First-principles data

crystal & symmetry & system & functional & calculated smallest direct gap [eV] & measured \\
\hline
PbCdSnTe3 & P3m1 & (11-20) slab, 8.8 Å slab & GGA-PBEsol & 0.778 & - \\
alpha-quartz SiO2 & - & (0001) slab, 7.3 Å slab & HSE06@PBE & 5.683 & bulk SiO2 (P42/mnm): optical gap 8.75 eV (single crystal, 290 K, optical absorption threshold) \\